First-principles data

With DFT (LDA), we obtain for C (space group Fd-3m, #227) a bulk modulus of 449 GPa. Measurements on it find a bulk modulus of 442 GPa (diamond, ultrasonic measurement).

With DFT-PBEsol, we obtain for BaO6SrZr2 (space group Pmm2, #25) a bulk modulus of 155 GPa.

Calculations on RbAu (space group Pm-3m) with DFT-r2SCAN yield a bulk modulus of 16 GPa.

With vdW-DF-cx, we obtain for GaInSe2 (space group R3m, #160) a bulk modulus of 30 GPa.

With PET-OMAD-S+D3(BJ) (machine-learned potential), we obtain for CaNaP (space group P-62m, #189) a bulk modulus of 49 GPa.

Calculations on AlIn2N3 (space group I-4m2, #119) with DFT (LDA) yield a bulk modulus of 157 GPa.

With DFT-r2SCAN, we obtain for Nb3Se4 (space group P63/m, #176) a bulk modulus of 77 GPa.

Calculations on Ga5InP6 (space group R3, #146) with SevenNet-0 (machine-learned potential) yield a bulk modulus of 72 GPa.